Calculated properties

1. AgGaTe2 (P21/c), (010) surface, 4.1 Å film: HSE06 mean NN distance 2.577 angstrom, slab thickness d between the centres of the outermost atoms 3.244 angstrom, smallest interatomic separation 2.515 angstrom
2. AlLuY2O6 (R-3), neutral vacant yttrium site (Va_Y), supercell size: 30 atoms: r2SCAN avg. 1NN radial relaxation around the defect (+ outward, − inward) 0.262 angstrom, largest displacement magnitude among host-lattice atoms 0.440 angstrom
3. Ta2RuNiSi2 (R3m), (11-20) surface, 8.1 Å film: HSE06 calculated energy gap 0.17 eV
4. zircon-type LuVO4 (I41/amd): HISS+SOC calculated energy gap 5.30 eV; vs measured: band gap 3.79 eV (normal-incidence reflectance maximum)
5. GaAg2CaS4 (I-42m), (100) surface, 6.8 Å thick film: LDA vacuum work function 6.41 eV
6. GeTiTe3 (R-3), 2D slab, 1L nanosheet: HSE06+D3(BJ) (remark: doubtful) valence band maximum below the vacuum level 5.39 eV
7. VKCl6 (F-43m): HSE06 unit cell dimension a 9.907 angstrom, ρ 2.068 g cm⁻³, mean NN distance 2.405 angstrom, smallest interatomic separation 2.247 angstrom
8. FeSi2 (P4/mmm): PBEsol+DMFT maximum dynamically screened moment of a d shell in the paramagnetic state 0.179 Bohr magnetons, largest instantaneous d-shell magnetic moment 1.573 Bohr magnetons
9. ZrHfCN (P3m1), neutral antisite zirconium on the hafnium sublattice (Zr_Hf) (site 1 of 3), 36-atom cell, chemical potentials of the pure elements: r2SCAN+SOC (remark: doubtful: it includes the strain energy of another functional's geometry) defect formation enthalpy ΔHf 0.03 eV
10. ZnNb4Si (P4/mcc): r2SCAN unit cell dimension a 6.226 angstrom, c-axis length 5.105 angstrom
11. Co (P6/mmm), (0001) surface, 11.2 Å film: LDA surface energy 3.42 J/m²; vs measured: Co (Fm-3m): mean surface energy 1.95 J/m² (solid-vapour, near melting point)
12. Cs4RhO4 (I4/m): r2SCAN (remark: not the ground state; doubtful) average electron effective mass 2.94 m0
13. Ru5Co (R32), (10-10) surface, 8.0 Å film: PBEsol density of states within about 0.2 eV of the Fermi energy 1.499 states/eV per atom, spin polarization near EF -6.28 %, maximum site-projected spin moment 1.498 Bohr magnetons
14. Al3CuNiPt (P3m1), neutral vacant aluminum site (Va_Al) (next to 6 Al, 3 Cu, 2 Ni and 3 Pt), supercell size: 36 atoms: r2SCAN density of states within about 0.4 eV of the Fermi energy 0.241 states/eV per atom
15. ZnIr3 (P-6m2), (11-20) surface, 8.2 Å thick film: r2SCAN density of states within about 0.2 eV of the Fermi energy 1.018 states/eV per atom
16. Zr3NiCu2Al3 (P31m): r2SCAN unit cell dimension a 6.521 angstrom, c-axis length 3.973 angstrom
17. Ba6Mg7 (R-3m): LDA density of states within about 0.4 eV of the Fermi energy 0.994 states/eV per atom
18. Ir3Sc5 (P63/mcm), neutral antisite scandium on the iridium sublattice (Sc_Ir), supercell size: 32 atoms: r2SCAN largest displacement magnitude among host-lattice atoms 0.266 angstrom
19. Zn3Ca2Sr (P4/mmm), (110) surface, 10.4 Å thick film: r2SCAN surface energy 0.68 J/m²
20. Ba3NbTi2O9 (P-3m1), neutral Nb-on-Ba antisite (site 1 of 2), 30-atom cell: r2SCAN density of states within about 0.4 eV of the Fermi energy 0.300 states/eV per atom
21. Al3Ga2PtSc3 (P-62m), neutral antisite scandium on the aluminum sublattice (Sc_Al), 27-atom cell, chemical potentials of the pure elements: r2SCAN+SOC (remark: doubtful: it includes the strain energy of another functional's geometry) defect formation enthalpy ΔHf 1.14 eV
22. W4Ta2Ti (C2/m), (001) surface, 14.2 Å thick film: r2SCAN vacuum work function 4.05 eV
23. Au2Ni7 (P-31m), platinum-on-nickel substitution (Pt_Ni) (next to 6 Au and 6 Ni), 1 out of 21: LDA (remark: doubtful) net spin magnetization integrated over the cell 12.18 Bohr magnetons
24. CaRh2GeP (I4mm), (100) surface, 6.0 Å film: r2SCAN vacuum work function 3.97 eV